PdGa (space group P213) | PET-OMATPES (a learned potential that was trained on r²SCAN), at its own relaxed structure and not DFT's | E_form: -0.7 eV per atom; vs experiment: formation enthalpy -143 kJ/mol (give or take 0.024, by high-temperature direct synthesis calorimetry)
CdO (space group Fm-3m), on the r2SCAN structure | AFQMC | binding energy per atom relative to free atoms: 3.22 eV per atom; vs experiment: cohesive energy 3.1916 eV per atom (cubic, 0 K)
monoclinic Ga2S3 | optB86b-vdW | calculated band-gap energy: 1.7 eV; vs experiment: band gap 2.8 eV
fluorite-type Ga2Au | DFT (PBE) | C33: 82.8 GPa | C44: 23.3 GPa | C66: 23.3 GPa
3R-ZrCl2 | RPBE (remark: it relaxed far from the starting structure) | E_form: -1.6 eV per atom; vs experiment: ZrCl2 (phase not stated): formation enthalpy -502 kJ/mol (298.15 K)
matlockite-type BiOI | DFT (r2SCAN) | top Γ-point phonon frequency ν_max with the long-range dipole-dipole (LO-TO) correction: 492 1/cm
monoclinic SnGeS3 (space group P21/c), after r2SCAN+rVV10 structural relaxation | an optimally tuned hybrid with spin-orbit coupling | calculated direct band gap: 2.61 eV; vs experiment: band gap 2.23 eV
cubic NiSe2 | revPBE | V/N: 18 Å³ per atom; vs experiment: volume 17.65 Å³/atom (diffraction)
body-centered orthorhombic BeH2 | r²SCAN+rVV10 | binding energy per atom relative to free atoms: 2.95 eV per atom
L21 GaHfPd2 | hybrid DFT (HSE06) | E_form: -0.9 eV per atom
mullite-type Ga4Bi2O9 | DFT (r2SCAN) | V/N: 13 Å³ per atom; vs experiment: volume 13.00 Å³/atom (diffraction)
bcc W | r²SCAN+rVV10 | lattice parameter a: 3.161 Å; vs experiment: a = 3.16 Å (bcc, 298 K)
Ni3TeO6 (space group R3) | r²SCANh | calculated band-gap energy: 3.1 eV; vs experiment: band gap 2.6 eV (single crystal, optical transmittance)
chalcopyrite GaCuTe2 | vdW-DF3-opt2 | calculated direct band gap: 0.18 eV; vs experiment: band gap 1.24 eV (300 K, p-type)
monoclinic Bi3O4Cl (space group C2/c) | optB86b-vdW | E_form: -1.4 eV per atom
monoclinic Pb3BiP3O12 (space group Cc), single point on the r2SCAN geometry | B3LYP | calculated direct band gap: 5.52 eV